Simulation summary

Calculations on Pt2NiPd5Ge4Si4 (I4mm) with GGA-PBEsol yield a density of 9.926 g/cm³, a mean distance to the nearest neighbour of 2.455 Å, a lattice constant a of 4.793 Å, a lattice constant c of 20.15 Å, a mean distance from Ni to its 6 nearest neighbours of 2.519 Å and a mean distance from Pd to its 6 nearest neighbours of 2.548 Å.
With r²SCAN, we obtain for Ba2SrFe3O9 (P-3m1) a density of 6.267 g/cm³, a mean distance to the nearest neighbour of 2.110 Å, a lattice constant a of 5.524 Å, a lattice constant c of 6.757 Å, a mean distance from Ba to its 12 nearest neighbours of 2.770 Å and a mean distance from Sr to its 12 nearest neighbours of 2.742 Å.
With HSE, we obtain for Ti6InGaSe (F-43m) a density of 5.599 g/cm³, a mean distance to the nearest neighbour of 2.572 Å, a lattice constant a of 8.677 Å, a mean distance from Ga to its 12 nearest neighbours of 3.079 Å and a mean distance from In to its 12 nearest neighbours of 3.079 Å.
With r²SCAN, we obtain for Ti5MoSi2 (P-4m2) a density of 5.336 g/cm³, a mean distance to the nearest neighbour of 2.538 Å, a lattice constant a of 4.953 Å, a lattice constant c of 4.965 Å and a mean distance from Ti to its 14 nearest neighbours of 2.883 Å.
With r²SCAN, we obtain for TaNb3Pt8 (Immm) a density of 17.24 g/cm³, a mean distance to the nearest neighbour of 2.745 Å, a lattice constant a of 4.805 Å, a lattice constant b of 8.428 Å, a lattice constant c of 9.610 Å and a mean distance from Ta to its 10 nearest neighbours of 2.777 Å.
With r²SCAN, we obtain for LaY2Fe8Ni (R3m) a density of 7.117 g/cm³, a mean distance to the nearest neighbour of 2.636 Å, a lattice constant a of 5.185 Å, a lattice constant c of 24.72 Å, a mean distance from Ni to its 6 nearest neighbours of 2.534 Å and a mean distance from Fe to its 6 nearest neighbours of 2.556 Å.
With r²SCAN, we obtain for Ca4MgIn3 (R-3m) a density of 3.823 g/cm³, a mean distance to the nearest neighbour of 3.299 Å, a lattice constant a of 5.454 Å, a lattice constant c of 26.76 Å and a mean distance from Ca to its 8 nearest neighbours of 3.343 Å.
With r²SCAN, we obtain for BaSr2ReO6 (I4/m) a density of 6.277 g/cm³, a mean distance to the nearest neighbour of 2.113 Å, a lattice constant a of 5.965 Å, a lattice constant c of 8.844 Å, a mean distance from Ba to its 6 nearest neighbours of 2.546 Å and a mean distance from Sr to its 6 nearest neighbours of 2.744 Å.
Calculations on TaNb3Ir5 (Imm2) with r²SCAN yield a density of 16.54 g/cm³, a mean distance to the nearest neighbour of 2.691 Å, a mean distance from Ta to its 12 nearest neighbours of 2.862 Å and a mean distance from Nb to its 12 nearest neighbours of 2.871 Å.
Calculations on Bi4SeS2Te3 (Pm) with rev-vdW-DF2 yield a density of 7.362 g/cm³, a mean distance to the nearest neighbour of 2.984 Å, a lattice constant a of 7.341 Å, a lattice constant b of 4.240 Å, a lattice constant c of 19.89 Å and a β of the conventional cell of 97.14 °.
With GGA-PBEsol, we obtain for GdAgGe (P-62m) a density of 9.190 g/cm³, a mean distance to the nearest neighbour of 2.797 Å, a lattice constant a of 7.087 Å, a lattice constant c of 4.209 Å and a mean distance from Ge to its 9 nearest neighbours of 2.872 Å. Experimentally, it has a = 7.154, c = 4.237 Å (single crystal, single-crystal X-ray diffraction).
With r²SCAN, we obtain for Mg2Zn4S5Te (Cm) a density of 3.765 g/cm³, a mean distance to the nearest neighbour of 2.386 Å, a lattice constant a of 20.59 Å, a lattice constant b of 3.972 Å, a lattice constant c of 6.837 Å and a β of the conventional cell of 109.4 °.
With r²SCAN, we obtain for TiVRuSi2 (Pmc2_1) a density of 6.105 g/cm³, a mean distance to the nearest neighbour of 2.426 Å, a lattice constant a of 3.734 Å, a lattice constant b of 6.118 Å, a lattice constant c of 6.098 Å and a mean distance from Ti to its 15 nearest neighbours of 2.882 Å.
Calculations on InGa3As2Sb2 (Cm) with r²SCAN yield a density of 5.468 g/cm³, a mean distance to the nearest neighbour of 2.542 Å, a lattice constant a of 15.72 Å, a lattice constant b of 4.251 Å, a lattice constant c of 7.342 Å and a β of the conventional cell of 117.4 °.
Calculations on InGa3AlAs3Sb2 (Cm) with r²SCAN yield a density of 5.176 g/cm³, a mean distance to the nearest neighbour of 2.522 Å, a lattice constant a of 34.41 Å, a lattice constant b of 4.202 Å, a lattice constant c of 7.289 Å and a β of the conventional cell of 94.02 °.
With r²SCAN, we obtain for Y6Co3PdAu2C3 (C2/m) a density of 7.708 g/cm³, a mean distance to the nearest neighbour of 2.327 Å, a lattice constant a of 10.09 Å, a lattice constant b of 7.054 Å, a lattice constant c of 7.910 Å and a β of the conventional cell of 107.4 °.
With HSE, we obtain for Cs2Rb2AgAu3S2Se2 (P1) (remark: doubtful: the cells may differ in a second way, such as a distortion that only some of them made, so their differences needn't come from the stated change) a density of 4.810 g/cm³.
Calculations on Mg4SnGeO8 (Cm) with HSE yield a density of 4.934 g/cm³, a mean distance to the nearest neighbour of 1.984 Å, a lattice constant a of 9.770 Å, a lattice constant b of 2.930 Å, a lattice constant c of 9.799 Å and a β of the conventional cell of 91.37 °.
Calculations on HfTi3Pt6 (Amm2) with r²SCAN yield a density of 15.31 g/cm³, a mean distance to the nearest neighbour of 2.668 Å, a lattice constant a of 4.749 Å, a lattice constant b of 4.741 Å, a lattice constant c of 14.38 Å and a mean distance from Hf to its 14 nearest neighbours of 2.973 Å.
With r²SCAN, we obtain for SnGe6S5Te2 (Imm2) a density of 4.823 g/cm³, a mean distance to the nearest neighbour of 2.579 Å, a lattice constant a of 3.850 Å, a lattice constant b of 5.708 Å, a lattice constant c of 30.40 Å and a mean distance from S to its 6 nearest neighbours of 2.879 Å.
Calculations on Ga3Al2As2P3 (F222) with r²SCAN yield a density of 3.946 g/cm³, a mean distance to the nearest neighbour of 2.389 Å and a mean distance from As to its 4 nearest neighbours of 2.434 Å.
With r²SCAN, we obtain for MgAgInSeS2 (Cm) a density of 4.309 g/cm³, a mean distance to the nearest neighbour of 2.470 Å, a lattice constant a of 13.68 Å, a lattice constant b of 4.125 Å, a lattice constant c of 5.892 Å and a β of the conventional cell of 115.3 °.
Calculations on V2Al (I4/mmm) with r²SCAN yield a density of 5.082 g/cm³, a mean distance to the nearest neighbour of 2.565 Å and a mean distance from Al to its 10 nearest neighbours of 2.724 Å.
Calculations on Ba2Ga3Ge (P6/mmm) with r²SCAN yield a density of 5.452 g/cm³, a mean distance to the nearest neighbour of 2.878 Å, a lattice constant a of 8.741 Å, a lattice constant c of 5.123 Å, a mean distance from Ga to its 3 nearest neighbours of 2.521 Å and a mean distance from Ge to its 3 nearest neighbours of 2.530 Å.